Simulation summary

1. wurtzite AlN (space group P63mc): PET-OMAD-S (machine-learned potential) G$_{VRH}$ 117.0 GPa, modulus of elasticity (Hill average) 292.1 GPa, elastic tensor component C$_{11}$ 370.1 GPa, elastic tensor component C$_{12}$ 130.8 GPa, elastic tensor component C$_{13}$ 93.81 GPa, elastic tensor component C$_{33}$ 362.1 GPa; vs expt.: shear modulus = 126 GPa (ceramic, hot-pressed), Young's modulus = 310 GPa (ceramic, 99.8% purity), C11 = 411 GPa (wurtzite, single crystal, Brillouin scattering), C12 = 149 GPa, C13 = 99 GPa (wurtzite, 298 K), C33 = 395 GPa (wurtzite)
2. alpha-beryllium oxide: PBEsol G$_{VRH}$ 154.1 GPa, modulus of elasticity (Hill average) 374.6 GPa, elastic tensor component C$_{11}$ 437.8 GPa, elastic tensor component C$_{12}$ 127.3 GPa, elastic tensor component C$_{13}$ 91.18 GPa; vs expt.: shear modulus = 162 GPa (bromellite, 298 K), Young's modulus = 350 GPa (ceramic, 99.5% pure), C11 = 460.6 GPa (single crystal, 300 K), C12 = 126.5 GPa (wurtzite, 298 K, ultrasonic), C13 = 88.4 GPa (bromellite, single crystal)
3. B$_3$PN$_2$ (space group Imm2, No. 44): PET-OMAD-S (machine-learned potential) G$_{VRH}$ 214.1 GPa, modulus of elasticity (Hill average) 505.8 GPa, maximum zone-centre phonon frequency ω$_{max}$ of the modelled cell 1006 cm⁻¹, energy relative to the composition-weighted average of BP and BN in their F$\bar{4}$3m forms 439.6 meV per atom, Hill-averaged Poisson ratio 0.181, empirically predicted hardness H$_V$ 32.33 GPa
4. AlPSe4 (space group I-4): PBEsol G$_{VRH}$ 13.87 GPa, modulus of elasticity (Hill average) 34.23 GPa, elastic tensor component C$_{11}$ 38.46 GPa, elastic tensor component C$_{12}$ 2.61 GPa, elastic tensor component C$_{13}$ 20.87 GPa
5. Al$_3$NP$_2$ (space group P3m1, No. 156): PET-OMat-S (machine-learned potential) G$_{VRH}$ 45.37 GPa, modulus of elasticity (Hill average) 117.4 GPa, elastic tensor component C$_{11}$ 147.5 GPa, elastic tensor component C$_{12}$ 58.98 GPa, elastic tensor component C$_{13}$ 59.81 GPa, elastic tensor component C$_{33}$ 213.6 GPa
6. TiTaRe$_2$ (space group P4mm, No. 99): PET-OMat-S (machine-learned potential) G$_{VRH}$ 105.6 GPa, modulus of elasticity (Hill average) 276.4 GPa, elastic tensor component C$_{11}$ 386.9 GPa, elastic tensor component C$_{12}$ 175.8 GPa, elastic tensor component C$_{13}$ 179.2 GPa, elastic tensor component C$_{33}$ 336.8 GPa
7. Ti$_2$HfC$_2$N (space group I4mm, No. 107): PET-OMat-S (machine-learned potential) G$_{VRH}$ 175.1 GPa, modulus of elasticity (Hill average) 423.6 GPa, elastic tensor component C$_{11}$ 464.8 GPa, elastic tensor component C$_{12}$ 136.7 GPa, elastic tensor component C$_{13}$ 114.1 GPa, elastic tensor component C$_{33}$ 532.2 GPa
8. B2 cesium chloride: LDA G$_{VRH}$ 14.30 GPa, modulus of elasticity (Hill average) 36.04 GPa, elastic tensor component C$_{11}$ 44.64 GPa, elastic tensor component C$_{12}$ 15.23 GPa, elastic tensor component C$_{44}$ 14.03 GPa; vs expt.: shear modulus = 10.1 GPa, Young's modulus = 25 GPa (cubic, polycrystal, 293 K), C11 = 36.4 GPa (cesium chloride), C12 = 9 GPa (CsCl type, 298 K), C44 = 8.17 GPa (CsCl type, single crystal, 286 K, adiabatic)
9. RuCuNb$_2$ (space group P4/mmm, No. 123): PET-OMAD-S (machine-learned potential) G$_{VRH}$ 44.35 GPa, modulus of elasticity (Hill average) 123.1 GPa, elastic tensor component C$_{11}$ 250.6 GPa, elastic tensor component C$_{12}$ 145.9 GPa, elastic tensor component C$_{13}$ 170.5 GPa, elastic tensor component C$_{33}$ 189.1 GPa
10. cubic sodium sulfide, +1% isotropic strain within the (001) plane: PBEsol G$_{VRH}$ 18.05 GPa, modulus of elasticity (Hill average) 44.57 GPa, energy difference ΔE with respect to the unstrained lattice 0.692 meV per atom, mean in-plane stress σ$_∥$ (positive = tensile) 0.610 GPa, Hill-averaged Poisson ratio 0.235
11. rock salt magnesium sulfide (space group Fm$\bar{3}$m, No. 225): PBEsol G$_{VRH}$ 54.96 GPa, modulus of elasticity (Hill average) 133.6 GPa, elastic tensor component C$_{11}$ 153.1 GPa, elastic tensor component C$_{12}$ 40.97 GPa, elastic tensor component C$_{44}$ 54.22 GPa
12. fluorite-type strontium fluoride, pressure: 3 GPa: PET-OMAD-S (machine-learned potential) G$_{VRH}$ 36.88 GPa, modulus of elasticity (Hill average) 96.31 GPa, elastic tensor component C$_{11}$ 136.5 GPa, elastic tensor component C$_{12}$ 55.61 GPa, elastic tensor component C$_{44}$ 34.68 GPa, Hill-averaged Poisson ratio 0.306; vs expt.: SrF2 (Fm-3m) at ambient pressure: shear modulus = 35 GPa (298 K, ultrasonic pulse superposition), Young's modulus = 89.8 GPa (260 K, Hill average of single-crystal elastic constants), C11 = 124.6 GPa (single crystal, 300 K), C12 = 43 GPa (single crystal); SrF2 (cubic, Fm-3m) at ambient pressure: Poisson's ratio = 0.29 (293 K, polycrystal average from single-crystal data); SrF2 (fluorite, Fm-3m) at ambient pressure: C44 = 31.28 GPa (single crystal, 300 K, ultrasonic)